Calculated properties

## Cu$_2$P$_2$Th (P$\bar{3}$m1)
r²SCAN results
average volume per atom: 18 Å³ per atom
experimental value: volume 18.18 Å³/atom (diffraction)

## LaNi2Zn2 (I4/mmm)
LDA results
average volume per atom: 16 Å³ per atom

## CuSnTi (P6$_3$/mmc)
r²SCAN results
average volume per atom: 17 Å³ per atom

## GePtSe (Pca2$_1$)
r2SCANh results
average volume per atom: 18 Å³ per atom
experimental value: volume 18.24 Å³/atom (diffraction)

## AlMgO$_4$Sc (R3m)
HSE results
average volume per atom: 11 Å³ per atom

## H$_6$OsSr$_2$ (Fm$\bar{3}$m)
r²SCAN results
average volume per atom: 12 Å³ per atom

## Cu$_2$MgSe$_4$Zr (I$\bar{4}$2m)
GGA-PBE results
average volume per atom: 25 Å³ per atom

## F$_6$RbTa (Fm$\bar{3}$m)
r²SCAN results
average volume per atom: 26 Å³ per atom

## FeLa$_2$LiO$_6$ (R$\bar{3}$)
r2SCAN+U results
average volume per atom: 11 Å³ per atom

## Br$_2$I$_3$Na$_4$Tl (C2/m)
r2SCAN+rVV10 results
average volume per atom: 32 Å³ per atom

## Se$_2$TlY (R$\bar{3}$m)
r²SCAN results
average volume per atom: 29 Å³ per atom

## HfOsGe (P-62m)
r²SCAN results
average volume per atom: 16 Å³ per atom

## InMg$_3$ (P6$_3$/mmc)
r²SCAN results
average volume per atom: 22 Å³ per atom

## F$_5$NOS (Pm)
r2SCAN+D4 results
average volume per atom: 14 Å³ per atom

## double perovskite La$_2$O$_6$PtZn
GGA-PBE results
average volume per atom: 13 Å³ per atom

## HgLi$_3$N (Pm$\bar{3}$m)
r²SCAN results
average volume per atom: 13 Å³ per atom

## NiFeF6 (R32)
r2SCAN+U results
average volume per atom: 12 Å³ per atom

## Cl$_4$I$_2$PtTl$_2$ (I4/mmm)
r2SCAN+rVV10 results
average volume per atom: 29 Å³ per atom

## Ba$_5$C$_2$O$_{10}$Sr (P2/c)
r²SCAN results
average volume per atom: 15 Å³ per atom

## F$_6$SiSr (R$\bar{3}$)
r²SCAN results
average volume per atom: 14 Å³ per atom

## Ruddlesden–Popper Ba$_3$O$_7$Sn$_2$
r²SCAN results
average volume per atom: 15 Å³ per atom

## BaBOF3 (Cc)
GGA-PBE results
average volume per atom: 14 Å³ per atom
experimental value: BaBOF3 (Pnma): volume 14.17 Å³/atom (diffraction)

## BaFe$_4$S$_7$ (P1)
r²SCAN results
average volume per atom: 22 Å³ per atom

## CdI$_6$Tl$_4$ (P4/mnc)
r2SCAN+rVV10 results
average volume per atom: 37 Å³ per atom
experimental value: volume 37.12 Å³/atom (diffraction)

## Bi$_2$Hg$_2$MgPd (F222)
GGA-PBE results
average volume per atom: 24 Å³ per atom

## K2LaIrO6 (Fm-3m)
r²SCAN results
average volume per atom: 15 Å³ per atom

## Be2PN3 (Cmc21)
HSE results
average volume per atom: 8 Å³ per atom

## Br$_6$NbTi$_2$ (P$\bar{1}$), NSP calculation
r2SCAN+D4 results
average volume per atom: 26 Å³ per atom

## As$_2$Se$_3$ (R$\bar{3}$m)
r2SCAN+rVV10 results
average volume per atom: 23 Å³ per atom
experimental value: As2Se3 (P21/c): volume 25.62 Å³/atom (diffraction)

## S$_{12}$Sc$_4$Sn$_3$ (P2/m)
r²SCAN results
average volume per atom: 23 Å³ per atom

## Cu$_2$FO$_4$P (Fddd)
r2SCANh results
average volume per atom: 11 Å³ per atom
experimental value: Cu2FO4P (C2/c): volume 10.70 Å³/atom (diffraction)

## CrMnS$_2$ (C2/m)
r2SCAN+rVV10 results
average volume per atom: 17 Å³ per atom